- Al3PAsSb [#8]: DFT (r2SCAN) theoretical density 3.541 g/cm³, ⟨d_NN⟩ 2.445 Å, unit-cell parameter a 21.21 Å, cell parameter along the b axis 4.084 Å, c-axis lattice parameter 7.085 Å, β (conventional cell) 109.4 °
- Zr2SnGeO8 [Cmmm]: DFT (r2SCAN) theoretical density 5.871 g/cm³, ⟨d_NN⟩ 1.980 Å, unit-cell parameter a 6.674 Å, cell parameter along the b axis 6.756 Å, c-axis lattice parameter 6.295 Å, mean Zr-site bond distance (CN = 6) 2.092 Å
- Zn2BeTe3 [#44]: DFT (r2SCAN) theoretical density 5.464 g/cm³, ⟨d_NN⟩ 2.518 Å, unit-cell parameter a 4.210 Å, cell parameter along the b axis 12.62 Å, c-axis lattice parameter 5.976 Å, mean Te-site bond distance (CN = 4) 2.583 Å
- BaSbO2Cl [#63]: DFT (r2SCAN) theoretical density 5.148 g/cm³, ⟨d_NN⟩ 2.430 Å, unit-cell parameter a 5.880 Å, cell parameter along the b axis 12.93 Å, c-axis lattice parameter 5.543 Å, average distance from Ba to its 4 nearest neighbors 2.726 Å; vs experimental value: a = 5.849, b = 12.793, c = 5.514 Å (crystal structure determination, on the paper's own axes)
- Cd2SnK2Te4 [#12]: DFT (r2SCAN) theoretical density 4.869 g/cm³, ⟨d_NN⟩ 3.037 Å, unit-cell parameter a 17.09 Å, cell parameter along the b axis 4.611 Å, c-axis lattice parameter 8.584 Å, β (conventional cell) 110.0 °
- Ta2Si3C5 [P3m1]: DFT (r2SCAN) theoretical density 7.066 g/cm³, ⟨d_NN⟩ 1.940 Å, unit-cell parameter a 3.184 Å, c-axis lattice parameter 13.55 Å, mean Ta-site bond distance (CN = 4) 2.073 Å
- Fr2KLaI6 [Fm-3m]: DFT (r2SCAN) theoretical density 4.218 g/cm³, ⟨d_NN⟩ 3.453 Å, unit-cell parameter a 12.97 Å, mean La-site bond distance (CN = 6) 3.146 Å
- In2NSb [#160]: DFT (r2SCAN) theoretical density 6.771 g/cm³, ⟨d_NN⟩ 2.493 Å, unit-cell parameter a 3.458 Å, c-axis lattice parameter 51.92 Å, mean N-site bond distance (CN = 4) 2.152 Å
- CuNi2Zr [#123]: DFT (r2SCAN) theoretical density 8.315 g/cm³, ⟨d_NN⟩ 2.523 Å, unit-cell parameter a 3.192 Å, c-axis lattice parameter 5.335 Å, mean Zr-site bond distance (CN = 10) 2.680 Å
- VHf2CN2 [#8]: DFT-PBEsol theoretical density 11.27 g/cm³, ⟨d_NN⟩ 2.142 Å, unit-cell parameter a 7.629 Å, cell parameter along the b axis 3.027 Å, c-axis lattice parameter 5.901 Å, β (conventional cell) 104.3 °
- SnLi2SSe2 [#44]: hybrid DFT (HSE06) theoretical density 3.677 g/cm³, ⟨d_NN⟩ 2.490 Å, unit-cell parameter a 3.995 Å, cell parameter along the b axis 12.37 Å, c-axis lattice parameter 5.897 Å, mean Sn-site bond distance (CN = 4) 2.494 Å
- Bi4PtPd3Sc4 [#215]: DFT-PBEsol theoretical density 9.562 g/cm³, ⟨d_NN⟩ 2.765 Å, unit-cell parameter a 6.429 Å, mean Sc-site bond distance (CN = 4) 2.784 Å
- PdLaSiN [#129]: DFT (r2SCAN) theoretical density 7.128 g/cm³, ⟨d_NN⟩ 2.087 Å, unit-cell parameter a 3.962 Å, c-axis lattice parameter 8.531 Å, mean Pd-site bond distance (CN = 4) 2.425 Å
- Ti5NbC3N3 [#99]: DFT (r2SCAN) theoretical density 5.662 g/cm³, ⟨d_NN⟩ 2.127 Å, unit-cell parameter a 3.049 Å, c-axis lattice parameter 12.94 Å, mean Nb-site bond distance (CN = 6) 2.174 Å
- Zn2PdRu [#225]: DFT (r2SCAN) theoretical density 10.34 g/cm³, ⟨d_NN⟩ 2.603 Å, unit-cell parameter a 6.011 Å, mean Zn-site bond distance (CN = 8) 2.603 Å
- ZrV2Nb3 [Imm2]: DFT (r2SCAN) theoretical density 7.520 g/cm³, ⟨d_NN⟩ 2.703 Å, unit-cell parameter a 4.521 Å, cell parameter along the b axis 13.94 Å, c-axis lattice parameter 6.612 Å, average distance from V to its 8 nearest neighbors 2.787 Å
- half-Heusler IrNbGe: DFT (r2SCAN) theoretical density 11.07 g/cm³, ⟨d_NN⟩ 2.593 Å, unit-cell parameter a 5.988 Å, mean Ge-site bond distance (CN = 4) 2.593 Å
- Al3In2Sb4As [#160]: DFT (r2SCAN) theoretical density 4.777 g/cm³, ⟨d_NN⟩ 2.652 Å, unit-cell parameter a 4.413 Å, c-axis lattice parameter 53.96 Å, mean Sb-site bond distance (CN = 4) 2.720 Å
- Ag3AsO4 (trisilver arsenate) [#218], biaxial ε_∥ = +1%, (001) plane: DFT (r2SCAN) theoretical density 6.592 g/cm³, ⟨d_NN⟩ 1.952 Å, largest Ag–ligand distance in the first coordination shell 2.395 Å, lattice strain Δd/d_0 of the (001) planes -1.282 %; vs experimental value: unstrained Ag3AsO4 (P-43n): density = 6.657 g/cm³ (298 K)
- Al3InMg2O8 [#166]: DFT (r2SCAN) theoretical density 4.297 g/cm³, ⟨d_NN⟩ 1.947 Å, unit-cell parameter a 5.800 Å, c-axis lattice parameter 14.82 Å, mean Mg-site bond distance (CN = 4) 1.983 Å
- V3Ru2Ir [C2/m]: DFT (r2SCAN) theoretical density 11.18 g/cm³, ⟨d_NN⟩ 2.557 Å, unit-cell parameter a 7.862 Å, cell parameter along the b axis 4.011 Å, c-axis lattice parameter 5.210 Å, β (conventional cell) 98.34 °
- GaAgGe5 [#123]: DFT (r2SCAN) theoretical density 6.602 g/cm³, ⟨d_NN⟩ 2.805 Å, unit-cell parameter a 4.061 Å, c-axis lattice parameter 8.248 Å, first-shell ⟨d⟩ at the Ge site 2.923 Å
- GaSe [C2/m]: r²SCAN+D3(BJ) theoretical density 4.917 g/cm³, ⟨d_NN⟩ 2.452 Å, unit-cell parameter a 10.10 Å, cell parameter along the b axis 3.776 Å, c-axis lattice parameter 5.477 Å, β (conventional cell) 105.9 °; vs experimental value: GaSe (hexagonal, layered): density = 5.03 g/cm³
- AlSnKF6 [#1]: DFT-PBEsol theoretical density 3.753 g/cm³, ⟨d_NN⟩ 1.955 Å, cell parameter along the b axis 5.465 Å, c-axis lattice parameter 5.511 Å, mean K-site bond distance (CN = 9) 2.843 Å